Volume: theory against experiment

B-type Tb2O3. Calculations give 13.96 Å³/atom with DFT (r2SCAN). Measurements give 14.19 Å³/atom (diffraction).

Ba4Si3Br2 (P21/c). Calculations give 31.8 Å³/atom with r2SCAN+rVV10. Measurements give 31.82 Å³/atom (diffraction).

NiAs-type CrS (P63/mmc). Calculations give 15.74 Å³/atom with r2SCAN+rVV10. Experiment gives 14.81 Å³/atom (diffraction).

CsLi2(NH2)3 (Cmcm). Calculations give 10.59 Å³/atom with r2SCAN+rVV10 and 10.93 Å³/atom with DFT (r2SCAN). Experiment gives 11.04 Å³/atom (diffraction).

Pd (Fm-3m). Calculations give 14.7 Å³/atom with PBEsol, at 300 K with vibrations, on the crystal relaxed again in that, 14.55 Å³/atom with DFT (PBEsol), 15.44 Å³/atom with CHGNet 0.3.0 (machine-learned potential), 14.53 Å³/atom with SG4, 14.99 Å³/atom with PBE0, 15.05 Å³/atom with PBE+rVV10L, 14.97 Å³/atom with DFT (r2SCAN) and 14.92 Å³/atom with hybrid DFT (HSE06). Measurements give 14.75 Å³/atom (diffraction) and 14.71 Å³/atom (diffraction).

rock-salt ThAs. Calculations give 27.14 Å³/atom with DFT (PBE), 25.83 Å³/atom with DFT (LDA), 26.87 Å³/atom with rev-vdW-DF2, 26.87 Å³/atom with SCAN, 27.24 Å³/atom with PET-MAD-S 1.6 (machine-learned potential), 26.9 Å³/atom with r2SCAN+rVV10, 26.26 Å³/atom with DFT (PBEsol) and 27.16 Å³/atom with DFT (r2SCAN). In the lab it is 26.62 Å³/atom (diffraction).

AlAsO4 (I-4). Calculations give 15.74 Å³/atom with r2SCAN+rVV10. Measurements give 13.29 Å³/atom (diffraction).

GaTa4Se8 (F-43m). Calculations give 21.27 Å³/atom with DFT (PBEsol), 21.89 Å³/atom with DFT (r2SCAN), 22.46 Å³/atom with MACE-MPA-0 (machine-learned potential), 22.33 Å³/atom with PET-OMat-S (machine-learned potential) and 22.26 Å³/atom with DFT (PBE). In the lab it is 21.37 Å³/atom (293 K, diffraction).

PN4H8Cl (Pbcn). Calculations give 9.76 Å³/atom with r2SCAN+rVV10. In the lab it is 10.32 Å³/atom (diffraction).

C16H24Cl2N2O4 (P-1). Calculations give 8.561 Å³/atom with r2SCAN+D3(BJ)-ATM, 8.303 Å³/atom with PET-OMAD-S+D3(BJ) (machine-learned potential), 8.528 Å³/atom with rVV10, 8.698 Å³/atom with HSE06+D3, 8.38 Å³/atom with r2SCAN+rVV10 and 8.459 Å³/atom with r2SCAN+D3(BJ). Experiment gives 8.71 Å³/atom (100 K, diffraction).

C10H8N2O4 (C2/c). Calculations give 9.04 Å³/atom with r2SCAN+rVV10. In the lab it is 9.49 Å³/atom (120 K, diffraction).

Cs6InAs3 (P21/m). Calculations give 39.06 Å³/atom with MACE-MPA-0+D3(BJ) (machine-learned potential), 39.04 Å³/atom with r2SCAN+rVV10, 40.7 Å³/atom with DFT (r2SCAN), 42.76 Å³/atom with DFT (PBE) and 42.76 Å³/atom with PET-OMat-S (machine-learned potential). In the lab it is 39.83 Å³/atom (diffraction).

La10Ga5Cl4 (I4/mcm). Calculations give 27.09 Å³/atom with r2SCAN+rVV10. In the lab it is 27.30 Å³/atom (diffraction).

RbBe2B2O4(BO3) (Pmn21). Calculations give 11.51 Å³/atom with DFT (r2SCAN). Experiment gives 11.51 Å³/atom (293 K, diffraction).

SbI3 (R-3). Calculations give 49.33 Å³/atom with DFT (PBE) and 38.67 Å³/atom with HSE06+D3. Experiment gives 42.20 Å³/atom (diffraction).

RbLiO (Pnma). Calculations give 16.49 Å³/atom with r2SCAN+rVV10, 16.86 Å³/atom with r2SCAN+U, 17.76 Å³/atom with DFT (PBE), 17.86 Å³/atom with MACE-MPA-0 (machine-learned potential), 16.85 Å³/atom with optB86b-vdW, 16.64 Å³/atom with DFT (PBEsol), 16.86 Å³/atom with DFT (r2SCAN) and 17.05 Å³/atom with hybrid DFT (HSE06). Measurements give 17.11 Å³/atom (diffraction).